Within r2SCAN, rock salt ScN (space group Fm-3m) (remark: doubtful: it includes the strain energy of another functional's geometry) is found to have a formation energy per atom of -2.2 eV per atom. In experiments on ScN (Fm-3m), the formation enthalpy is -67.5 kcal/mol. Within PBEsol, 2H-LiNbS2 is found to have a formation energy per atom of -1.4 eV per atom. Ti3NbCN3 (space group Cm) was studied in r2SCAN (remark: doubtful: it includes the strain energy of another functional's geometry), where its formation energy per atom equals -1.6 eV per atom. Nb2CO (space group P-62m) was studied in MACE-MPA-0 (machine-learned potential), where its formation energy per atom equals -1.0 eV per atom. Within r2SCAN, In8P3NAs4 (space group R3m) (remark: doubtful: it includes the strain energy of another functional's geometry) is found to have a formation energy per atom of -0.3 eV per atom. Within revPBE, Co2Au2In3Al3 (space group Pm) is found to have a formation energy per atom of -0.1 eV per atom. Within rev-vdW-DF2, MnPSe3 (space group R-3) (remark: not the ground state) is found to have a formation energy per atom of -0.2 eV per atom. Within PBEsol, IrPt2NiAl4 (space group Pmm2) is found to have a formation energy per atom of -0.9 eV per atom. 4H-SnS2 (space group P63mc) was studied in LDA (remark: doubtful: it includes the strain energy of another functional's geometry), where its formation energy per atom equals -0.5 eV per atom. When SnS2 (P-3m1) is measured, the formation enthalpy is -167 kJ/mol (298 K). A sheet of alpha-SnO (space group P4/nmm) (1 layer) was studied in PBE+D3(BJ), where its formation energy per atom equals -1.2 eV per atom. Within PBEsol, Bi2ScTiO6 (space group R3) is found to have a formation energy per atom of -2.2 eV per atom. eta-AuSn4 (space group Ccce) was studied in PBEsol (remark: doubtful: it includes the strain energy of another functional's geometry), where its formation energy per atom equals -0.1 eV per atom. In the lab, AuSn4 (Aea2) shows a formation enthalpy of -39.5 kJ/mol, or -0.0819 eV per atom (by solution calorimetry). Within PBE+D3(BJ), Nb3Se2S4 (space group P1) is found to have a formation energy per atom of -1.1 eV per atom. BaSrF2Cl2 (space group Imma) was studied in PBE+D3(BJ) (remark: doubtful: it includes the strain energy of another functional's geometry), where its formation energy per atom equals -3.4 eV per atom. NbW3Se8 (space group Pmm2) was studied in rev-vdW-DF2, where its formation energy per atom equals -0.6 eV per atom. SiGe3N4O2 (space group P1) was studied in MACE-MPA-0 (machine-learned potential), where its formation energy per atom equals -0.9 eV per atom. Within PET-MAD-S 1.6 (machine-learned potential), GaAlP2 (space group P3m1) is found to have a formation energy per atom of -0.6 eV per atom. Within PBE+D3(BJ), Pt2Se3Te (space group P3m1) is found to have a formation energy per atom of -0.4 eV per atom. Within PBE, Li4SO3 (space group P3m1) is found to have a formation energy per atom of -1.2 eV per atom. Within PBE, CdMgTe2 (space group P3m1) is found to have a formation energy per atom of -0.7 eV per atom. Within r2SCAN, Fe3NiSb3As5 (space group Pm) (remark: doubtful: it includes the strain energy of another functional's geometry) is found to have a formation energy per atom of -0.1 eV per atom. Within PBEsol, HfZr2Si3N8 (space group P1) is found to have a formation energy per atom of -1.3 eV per atom. Ta2NbSi6 (space group C222) was studied in PBEsol (remark: doubtful: it includes the strain energy of another functional's geometry), where its formation energy per atom equals -0.6 eV per atom. AuInSe2 (space group R3m) was studied in LDA (remark: doubtful: it includes the strain energy of another functional's geometry), where its formation energy per atom equals -0.2 eV per atom. TiAl2 (space group Cmmm) was studied in PET-OMAD-S (machine-learned potential), where its formation energy per atom equals -0.4 eV per atom. GeSc2S4 (space group I-4m2) was studied in PBE (remark: doubtful: it includes the strain energy of another functional's geometry), where its formation energy per atom equals -1.3 eV per atom. Within PET-OMat-S (machine-learned potential), 2H-VS2 (space group P63/mmc) (remark: doubtful: it includes the strain energy of another functional's geometry) is found to have a formation energy per atom of -0.9 eV per atom. Within PET-OMat-S (machine-learned potential), HfTiSe2Te2 (space group Pm) (remark: doubtful: it includes the strain energy of another functional's geometry) is found to have a formation energy per atom of -1.0 eV per atom. AgInW2O8 (space group P2/c) was studied in SCAN (remark: doubtful: it includes the strain energy of another functional's geometry), where its formation energy per atom equals -2.0 eV per atom. pyrite-type PdSe2 was studied in r2SCAN, where its formation energy per atom equals -0.3 eV per atom. Sc2AlGa3 (space group R-3m) was studied in PET-OMAD-S (machine-learned potential), where its formation energy per atom equals -0.6 eV per atom. Within PBEsol, InGaNAs (space group P3m1) is found to have a formation energy per atom of 0.2 eV per atom.